Calculated properties

With vdW-DF3-opt2, we obtain for Pt2B in P63/mmc a ΔEf of -0.17 eV per atom.

Calculations on tetragonal Rh2SnTi in #139 with PET-OMATPES (a learned potential that was trained on r2SCAN), at its own relaxed structure and not DFT's yield a ΔEf of -0.78 eV per atom.

Calculations on K3Mo10O30 in C2/m with revPBE+D3 yield a ΔEf of -1.88 eV per atom.

As measured, Ni2MnIn (Fm-3m) has a formation enthalpy of -97.99 kJ/mol (298 K, direct reaction calorimetry). Calculations on Ni2MnIn in Fm-3m with r2SCAN yield a ΔEf of -0.21 eV per atom.

With HSEsol, we obtain for cubic cesium sodium iron chloride a ΔEf of -1.77 eV per atom.

As measured, YB4 (P4/mbm) has a formation enthalpy of -261.7 kJ/mol (UB4 type, 298 K, reaction calorimetry with Pt). Calculations on YB4 in P4/mbm with r2SCAN+D3 yield a ΔEf of -0.68 eV per atom.

With PBE, we obtain for monoclinic AsS2Tl in #14 a ΔEf of -0.28 eV per atom.

With SCAN, we obtain for hexagonal In3Lu5 in #193 a ΔEf of -0.48 eV per atom.

With AM05, we obtain for hexagonal Al3Pd2Sm in #191 a ΔEf of -0.85 eV per atom.

Calculations on trigonal CaN2Zn2 in #164 with revPBE yield a ΔEf of -0.24 eV per atom.

Experimentally, AgI (P63mc) has a formation enthalpy of -14.9 kcal/mol, or -0.323 eV/atom (hexagonal). With LAK, we obtain for beta-silver iodide a ΔEf of -0.42 eV per atom.

As measured, PbMoO4 (I41/a) has a formation enthalpy of -1051.9 kJ/mol, or -1.817 eV/atom (wulfenite, 298.15 K). With B3LYP, we obtain for scheelite-type lead molybdate a ΔEf of -1.99 eV per atom.

Experimentally, GdIr2 (Fd-3m) has a formation enthalpy of -210 kJ/mol (powder, direct synthesis calorimetry). With PET-OMATPES (a learned potential that was trained on r2SCAN), at its own relaxed structure and not DFT's, we obtain for cubic GdIr2 in #227 a ΔEf of -0.83 eV per atom.

Calculations on monoclinic Ba2ClCsS4Sn in #14 with optB86b-vdW yield a ΔEf of -1.71 eV per atom.

Experimentally, LuNi (Pnma) has a formation enthalpy of -95 kJ/mol (give or take 0.023, by high-temperature direct synthesis calorimetry). Calculations on orthorhombic LuNi in #62 with OFR2 yield a ΔEf of -0.48 eV per atom.

With r2SCAN, corrected for spin-orbit coupling, we obtain for hexagonal Mn3Sn in #194 a ΔEf of -0.03 eV per atom.

Measurements on V2AlC (P63/mmc) find a formation enthalpy of -188 kJ/mol (give or take 0.037, at 298 K, from a reaction's equilibrium temperature). With revTPSS, we obtain for vanadium aluminum carbide MAX phase a ΔEf of -0.57 eV per atom.

In the lab, Hg2Pt (P4/mmm) shows a formation enthalpy of -44.4 kJ/mol, or -0.1534 eV/atom (quoted). Calculations on tetragonal Hg2Pt in #123 with HSE06+D3 yield a ΔEf of -0.14 eV per atom.

When MnB (Pnma) is measured, the formation enthalpy is -75.3 kJ/mol (298 K). With PBE, we obtain for FeB-type manganese monoboride in #62 a ΔEf of -0.49 eV per atom.

With PBEsol, we obtain for Ru2VSi in Fm-3m a ΔEf of -0.59 eV per atom.

With PBE, we obtain for δ′-Al3Li a ΔEf of -0.10 eV per atom.

Calculations on KTP-type rubidium titanyl arsenate with PBE+D3 yield a ΔEf of -2.17 eV per atom.

In experiments on AsI3 (R-3), the formation enthalpy is -13.5 kcal/mol, or -0.146 eV/atom. Calculations on rhombohedral arsenic triiodide in #148 with rev-vdW-DF2 (remark: it relaxed far from the starting structure) yield a ΔEf of -0.19 eV per atom.

With rVV10, we obtain for cubic praseodymium hexaboride in #221 a ΔEf of -0.48 eV per atom.